{"compound": "monoclinic Mo2SSe2Te", "space_group": "Cm", "system": "at 1 GPa", "method": "PBE+D3(BJ)", "computed Eg (direct) [eV]": 0.909}
{"compound": "monoclinic CdSnO2", "space_group": "P2_1/m", "method": "HSE06@PBE", "computed Eg (direct) [eV]": 1.610}
{"compound": "trigonal Cu2ScGaO4", "space_group": "P-3m1", "method": "DFT (LDA)", "computed Eg (direct) [eV]": 1.678}
{"compound": "orthorhombic InAl2N3", "space_group": "Cmc2_1", "system": "-2% biaxial strain in the (001) plane", "method": "PBE0@PBE", "computed Eg (direct) [eV]": 4.288}
{"compound": "tetragonal Ga4AlSb5", "space_group": "I-4", "method": "PBE0@PBE", "computed Eg (direct) [eV]": 1.534, "expt.": "Al0.2Ga0.8Sb (alloy, F-43m): band gap 0.94 eV (300 K, cast ingot, p-type 8.6e17 to 2.8e18 cm-3, optical)"}
{"compound": "ZnO", "method": "GW (G₀W₀@PBE)", "computed Eg (direct) [eV]": 1.739, "expt.": "band gap 3.4 eV (0 K)"}
{"compound": "monoclinic Li2TaNbO6", "space_group": "C2", "system": "-2% uniaxial strain along [010]", "method": "PBE0@PBE", "computed Eg (direct) [eV]": 6.491}
{"compound": "orthorhombic SiGe", "space_group": "Ama2", "system": "+2% uniaxial strain along [010]", "method": "HSE06@PBE", "computed Eg (direct) [eV]": 1.012}
{"compound": "tetragonal GaAl4P5", "space_group": "I-4m2", "system": "+1% biaxial strain in the (001) plane", "method": "DFT-PBE", "computed Eg (direct) [eV]": 1.588}
{"compound": "orthorhombic InGaAl2Sb4", "space_group": "Pmm2", "method": "DFT-r2SCAN", "computed Eg (direct) [eV]": 0.952}
{"compound": "rocksalt AgBr", "space_group": "Fm-3m", "system": "-1% biaxial strain in the (111) plane", "method": "DFT-HSE06", "computed Eg (direct) [eV]": 3.971, "expt.": "unstrained AgBr (phase not stated): smallest direct gap 4.44 eV (4.2 K, exciton peak plus binding energy, optical absorption)"}
{"compound": "PtO2", "system": "sheet", "method": "HSE06@PBE", "computed Eg (direct) [eV]": 3.808}
{"compound": "tetragonal Ba3O2Se", "space_group": "I4/mmm", "system": "on the lattice of Ba3O2S", "method": "HSE06@PBE", "computed Eg (direct) [eV]": 2.477}
{"compound": "orthorhombic Tl2Ga2SeTe3", "space_group": "Fmm2", "method": "HSE06@PBE", "computed Eg (direct) [eV]": 0.613}
{"compound": "cubic CsGeCl3", "method": "HSE06@PBE", "computed Eg (direct) [eV]": 1.699}
{"compound": "rhombohedral HfMoFe2Sb2", "space_group": "R3m", "system": "+0.5% biaxial strain in the (0001) plane", "method": "DFT-PBEsol", "computed Eg (direct) [eV]": 0.435}
{"compound": "rhombohedral Hf2ZrS6", "space_group": "R-3", "system": "+0.75% biaxial strain in the (0001) plane", "method": "PBE0@PBE", "computed Eg (direct) [eV]": 3.162}
{"compound": "hexagonal Sc2GaAlO6", "space_group": "P-6m2", "system": "at 16 GPa", "method": "DFT-HSE06", "computed Eg (direct) [eV]": 5.944}
{"compound": "B1 BaO", "system": "at 4 GPa", "method": "DFT-PBEsol", "computed Eg (direct) [eV]": 1.667, "expt.": "BaO (NaCl type, Fm-3m) at ambient pressure: smallest direct gap 3.98 eV (single crystal, 2 K, direct gap at X point)"}
{"compound": "ReO3-type AlF3", "method": "HSEsol", "computed Eg (direct) [eV]": 10.52, "expt.": "AlF3 (R-3c): band gap 11.0 eV (approximate value)"}
{"compound": "rock-salt CsCl", "space_group": "Fm-3m", "method": "revPBE+SOC", "computed Eg (direct) [eV]": 5.335, "expt.": "CsCl (Pm-3m): band gap 8.3 eV"}
{"compound": "Mo3SSe5", "system": "sheet", "method": "HSE06@PBE", "computed Eg (direct) [eV]": 2.027}
{"compound": "β-TaNO", "space_group": "P21/c", "method": "TPSS", "computed Eg (direct) [eV]": 2.202, "expt.": "smallest direct gap 2.67 eV (powder, optical)"}
{"compound": "TiSnSi2O8", "space_group": "P3", "system": "on the lattice of GeSnSi2O8", "method": "DFT-r2SCAN", "computed Eg (direct) [eV]": 4.219}
{"compound": "tetragonal Rb3NbO8", "space_group": "I-42m", "system": "-0.5% biaxial strain in the (100) plane", "method": "revTPSS", "computed Eg (direct) [eV]": 3.143}
{"compound": "GeSnSe4", "system": "sheet, +0.8% biaxial strain in its plane", "method": "DFT-HSE06", "computed Eg (direct) [eV]": 1.077}
{"compound": "trigonal Ga2AlAs2Sb", "space_group": "P3m1", "system": "+1.5% uniaxial strain along [11-20], other dimensions held", "method": "mBJ", "computed Eg (direct) [eV]": 0.515}
{"compound": "monoclinic Ga2PAs", "space_group": "Cm", "system": "+1.6% uniaxial strain along [001], other dimensions held", "method": "GW (G₀W₀@PBEsol)", "computed Eg (direct) [eV]": 1.557, "expt.": "GaP0.5As0.5 (alloy, F-43m): smallest direct gap 2.04 eV (polycrystal, 1e+17 carriers per cm³, 300 K, electroreflectance)"}
{"compound": "InAlP2", "space_group": "P-4m2", "system": "+2.4% uniaxial strain along [001]", "method": "HSE06@PBE", "computed Eg (direct) [eV]": 2.434, "expt.": "Al0.5In0.5P (alloy, F-43m): smallest direct gap 2.61 eV (film, 6e+17 carriers per cm³, p-type cladding layer in laser structure, photoreflectance)"}
{"compound": "hexagonal PbBPF10", "space_group": "P-62m", "method": "PW91", "computed Eg (direct) [eV]": 5.999}
{"compound": "thortveitite (Sc2Si2O7)", "method": "DFT-PBE", "computed Eg (direct) [eV]": 4.460}
{"compound": "hexagonal SnSSe", "space_group": "P6_3mc", "method": "HSE06@PBE", "computed Eg (direct) [eV]": 1.747}